First-principles data

Within r2SCAN, ordered Ga0.5Al0.5P (space group Cm) is found to have a density ρ of 3.225 g/cm³, a mean nearest-neighbour (NN) spacing of 2.364 angstrom, an a-axis lattice constant of 14.34 angstrom, a length of lattice vector b of 3.856 angstrom, a unit cell dimension c of 6.674 angstrom and a lattice parameter β (conventional cell) of 117.7 °.
Within r2SCAN, Cu3ZnMg2 (space group R-3m) is found to have an E_form of -0.17 eV/atom.
Within r2SCAN, Al3P2As (space group Pmm2) is found to have a hole effective mass (harmonic mean over directions) of 0.425 m0.
Within LDA, GeSi2 (space group I-4m2) is found to have an atomic volume of 20.5 Å^3/atom.
SrCa2As2 (space group P-3m1) was studied in LDA, where its hole effective mass (harmonic mean over directions) equals 0.506 m0, its VRH shear modulus G equals 22.79 GPa, its Hill Young's modulus E_H equals 58.08 GPa, its C11 equals 77.85 GPa and its C12 equals 35.57 GPa.
Within PBEsol, CaFr2Cl4 (space group I4/mmm) is found to have a static k value of 8.6.
ordered Cd0.25Zn0.75O (space group Amm2) was studied in PBEsol, where its atomic volume equals 13.4 Å^3/atom.
Within HSE06, HgLi2Se2 (space group I4/mmm) is found to have a computed electronic band gap of 1.30 eV.
SnNa2GeI6 (space group R3) was studied in HSE06, where its C33 equals 7.36 GPa, its C44 equals 4.25 GPa, its Poisson's ratio (Hill) equals 0.227, its aggregate compressional wave velocity V_P equals 1.569 km s⁻¹, its transverse sound velocity v_t of the polycrystalline aggregate equals 0.933 km s⁻¹ and its Debye temperature from elastic constants equals 88.63 K.
Within r2SCAN, scandium(III) sulfide (space group C2/c) (remark: without LO-TO splitting) is found to have a highest phonon wavenumber at q = 0 (without LO–TO splitting) of 361 cm⁻¹.
V2MgI6 (space group C2/m) was studied in HSE06+D3(BJ), where its max. atomic spin moment m_s equals 2.804 Bohr magnetons.
Within WC, SrRbSb (space group P4/nmm) (remark: doubtful) is found to have a hole effective mass (harmonic mean over directions) of 0.895 m0.
Pt6MoZn (space group P4/mmm) was studied in PBEsol, where its lowest q = 0 optical phonon frequency ν_opt (minus sign if imaginary) equals 91.92 cm⁻¹, its ab-plane electron-phonon resistivity at 300 K equals 21.66 μΩ·cm, its 300 K lattice-scattering resistivity along c equals 54.41 μΩ·cm, its electron-phonon mass enhancement parameter λ equals 0.273 and its electronic MFP λ_e (T = 300 K) equals 6.237 nm.
RhVSb (space group F-43m) (at 2.5 GPa) was studied in HSE06, where its near-Fermi-level density of states (DOS, window half-width ≈ 0.2 eV) equals 0.510 states/eV per atom, its spin polarization near E_F equals 23.53 % and its max. atomic spin moment m_s equals 1.811 Bohr magnetons.
Within HSE06, GaIn2Te2Se (space group P-3m1) (under biaxial strain of +1.5% in the (11-20) plane) is found to have a computed electronic band gap of 0.00 eV.
InPO2 (space group R-3m) was studied in HSE06, where its near-Fermi-level density of states (DOS, window half-width ≈ 0.2 eV) equals 0.139 states/eV per atom, its VRH shear modulus G equals 58.92 GPa, its Hill Young's modulus E_H equals 155.3 GPa, its C11 equals 196.0 GPa, its C12 equals 94.00 GPa and its C13 equals 98.56 GPa.
Within PET-MAD-S 1.6 (machine-learned potential), Hg2Rb2TeSe (space group C2/m) (remark: without LO-TO splitting) is found to have a highest phonon wavenumber at q = 0 (without LO–TO splitting) of 247 cm⁻¹.
zinc aluminum selenide (space group P-42m) was studied in GW (G0W0@PBEsol), where its computed E_g^dir equals 3.270 eV. In the lab, ZnAl2Se4 (I-4) shows a band gap of 3.52 eV (13 K, optical energy gap).
Within r2SCAN, MoHfGe (space group Pnma) (under biaxial strain of +1% in the (010) plane) (remark: without LO-TO splitting) is found to have a highest phonon wavenumber at q = 0 (without LO–TO splitting) of 303 cm⁻¹.
BeAgAuGeO4 (space group I-4) was studied in SevenNet-0 (machine-learned potential) (remark: doubtful: the cell and its end members may not have kept one structure), where its energy relative to the composition-weighted average of BeAg2GeO4 and BeAu2GeO4 in their I-4 forms equals -4.35 meV per atom.
Mo3Ti5 (space group P4/mmm) was studied in r2SCAN+SOC, where its E_form equals -0.04 eV/atom.
CoNi3Te8 (space group R-3) was studied in PET-OMat-S (machine-learned potential), where its atomic volume equals 21.6 Å^3/atom.
Within HISS, cuprostibite (dicopper antimonide) is found to have an atomic volume of 16.3 Å^3/atom. Experiment gives it a volume of 16.28 Å³/atom (diffraction).
ZnIr2Sc3 (space group P4/mmm) was studied in r2SCAN, where its direction-averaged ω_p equals 3.769 eV, its ħω_p,ab equals 3.485 eV, its Drude plasma energy ħω_p along the c axis equals 4.281 eV, its direction-averaged ρλ equals 21.56 10⁻¹⁶ Ω m², its (ρλ)_ab equals 24.59 10⁻¹⁶ Ω m² and its ρ_0 × λ (∥ c) equals 17.30 10⁻¹⁶ Ω m².
Fr2NaScBr2Cl4 (space group I4/mmm) (on the lattice of Fr2AgScBr2Cl4) was studied in HSE06, where its computed electronic band gap equals 5.02 eV.
MgZrPdAg (space group F-43m) was studied in PET-OMAD-S (machine-learned potential), where its bulk elastic modulus equals 111 GPa.
ScTaO4 (space group Cmmm) was studied in LDA (remark: doubtful), where its conduction-band effective mass equals 0.82 m0.
Within SevenNet-l3i5 (machine-learned potential), ordered Hf0.8Zr0.2 (space group I4/m) (remark: without LO-TO splitting) is found to have a highest phonon wavenumber at q = 0 (without LO–TO splitting) of 110 cm⁻¹.
CsNa2LaCl6 (space group R3) (on the lattice of CsNa2YCl6) was studied in HSE06, where its computed electronic band gap equals 6.57 eV.
Within r2SCAN, WNi3Cu2 (space group P4/mmm) (on the lattice of WNi3Zn2) is found to have a mean nearest-neighbour (NN) spacing of 2.514 angstrom and a mean Cu-site bond distance (CN = 12) of 2.553 angstrom.
Pt8Ta (space group I4/mmm) (-1.6% axial strain in the [100] direction) was studied in r2SCAN, where its near-Fermi-level density of states (DOS, window half-width ≈ 0.2 eV) equals 0.832 states/eV per atom, its energy relative to the unstrained structure equals 3.216 meV per atom and its uniaxial stress σ (positive in tension) equals -4.283 GPa.
Mg2PbSiBi4 (space group I-4) was studied in PET-OMat-S (machine-learned potential), where its VRH shear modulus G equals 9.83 GPa, its Hill Young's modulus E_H equals 26.61 GPa, its C11 equals 38.14 GPa, its C12 equals 26.78 GPa, its C13 equals 25.83 GPa and its C33 equals 40.02 GPa.